Computed values

| compound | symmetry | case | measured | functional | remark | result |
|---|---|---|---|---|---|---|
| infinite-layer CaFeO2 | P4/mmm | on the lattice of CaCuO2 | - | WC | - | calculated band gap 0.0 eV |
| CaVS3 | P4mm | - | - | PBEsol | - | magnetic moment 0.2 μB/atom |
| Sc2AlIn3N6 | C2/m | +3.38% shear strain between [100] and [010] | - | GW (G0W0@PBEsol) | - | calculated band gap 2.6 eV |
| HfPtS2Se2 | P3m1 | +2% uniaxial strain along [1-100] | - | PBE+D3(BJ) | - | volume 22 Å³/atom |
| RuPtNi2Si4 | Pm | +3% uniaxial strain along [100] | - | r²SCAN | - | density of states within about 0.2 eV of the Fermi level 0.264 states/eV per atom |
| ScNbO4 | P-4m2 | at 2 GPa | ScNbO4 (monoclinic wolframite-type, P2/c) at ambient pressure: band gap = 4.8 eV (powder, UV-vis diffuse reflectance) | GW (G0W0@PBE) | - | calculated band gap 3.0 eV |
| AuInTe2 | P3m1 | - | - | AM05 | doubtful | mean Fermi velocity 3.257 10⁵ m/s |
| B2 NiAl | Pm-3m | - | - | PBE | without LO-TO splitting | highest zone-center phonon 290 cm-1 |
| AuBiNCl | R3m | - | - | LDA (VWN) | - | calculated band gap 0.2 eV |
| Zr3N2O3 | Cmcm | +1% uniaxial strain along [001], other dimensions held | - | PET-OMAD-S (machine-learned potential) | - | energy relative to the unstrained cell 1.323 meV/atom; uniaxial stress, positive in tension 2.948 GPa |
| Mo2Cr | P-3m1 | - | - | MACE-MPA-0 (machine-learned potential) | - | formation energy 0.4 eV/atom |
| Zn7S4Se3 | R3m | -0.75% biaxial strain in the (0001) plane | - | PBE | - | energy relative to the unstrained cell 1.009 meV/atom; mean in-plane stress, positive in tension -0.985 GPa |
| As | Pm-3m | - | As (R-3m): bulk modulus = 59 GPa | LDA | - | bulk modulus 89 GPa |
| MoTe2 | - | freestanding sheet, +1.6% uniaxial strain in its plane, at right angles to a shortest lattice vector, other dimensions held | - | Stillinger-Weber (force field) | without LO-TO splitting | highest zone-center phonon 331 cm-1 |
| Hf2Zr2CN3 | Imm2 | - | - | PBEsol | - | volume 12 Å³/atom |
| TiMoSe4 | P-6m2 | -0.75% uniaxial strain along [0001] | - | PBE+D3(BJ) | - | volume 20 Å³/atom |
| MnTe | I-4m2 | - | MnTe (P63/mmc): bulk modulus = 54 GPa | LDA | - | bulk modulus 48 GPa |
| NiWO4 | Cmmm | spins ferromagnetic | NiWO4 (P2/c): ordered moment = 2.25 μB (for Ni, by neutron diffraction, on a single crystal) | rev-vdW-DF2 | - | density of states within about 0.4 eV of the Fermi level 0.313 states/eV per atom; spin polarisation near the Fermi level 5.42 %; largest spin moment on one atom 1.176 μB |
| Ga2ScInO6 | R3 | -1% biaxial strain in the (0001) plane | - | PET-OMat-S (machine-learned potential) | - | volume 11 Å³/atom |
| B3P2As | I-4m2 | +1% uniaxial strain along [100], other dimensions held | - | LDA | - | electron effective mass 0.33 m_e |
| MnCoSe | F-43m | - | - | SevenNet-l3i5 (machine-learned potential) | - | volume 15 Å³/atom |
| ordered Hf0.5Ti0.5O2 | P-4m2 | - | - | SevenNet-l3i5 (machine-learned potential) | - | volume 11 Å³/atom |
| HfZr2TiO8 | P-42m | -0.75% uniaxial strain along [001] | - | PBEsol | - | lattice constant a 5.057 Å; lattice constant c 4.996 Å; density 6.976 g/cm³; mean distance to the nearest neighbour 1.984 Å; shortest distance from Zr to its first shell of neighbours 2.101 Å; longest distance from Zr to its first shell of neighbours 2.302 Å |
| PbSrHfTiO6 | F-43m | on the lattice of PbSrHfZrO6 | - | WC | - | calculated smallest direct gap 2.292 eV |
| PbGeP2 | I-42d | - | - | PBEsol | - | density 6.173 g/cm³; mean distance to the nearest neighbour 2.475 Å; lattice constant a 6.786 Å; lattice constant c 7.986 Å; mean distance from the Pb site to its 4 nearest neighbours 2.913 Å |
| CaBaSn2O6 | P4/mmm | on the lattice of CaPbSn2O6 | - | MS2 | - | electron effective mass 0.22 m_e |
| InPbAsI2 | P-6m2 | on the lattice of YPbAsI2 | - | LDA | doubtful | density of states within about 0.2 eV of the Fermi level 0.233 states/eV per atom |
| In4Al2P3Sb3 | Cm | +1.2% uniaxial strain along [100] | - | PBE | - | volume 29 Å³/atom |
| BVO4 | I-4 | at 6 GPa | - | PBE | - | volume 12 Å³/atom |
| Pb3ZrTi2O9 | Cmmm | at 4 GPa | - | PBE | - | calculated smallest direct gap 2.121 eV |
| Li8SiGeO8 | Amm2 | +1% uniaxial strain along [010], other dimensions held | - | PBE+D3 | - | electron effective mass 0.63 m_e |
| Pt2Co3Ni3 | P4mm | on the lattice of Fe2Co3Ni3 | - | LAK | - | magnetic moment 1.1 μB/atom |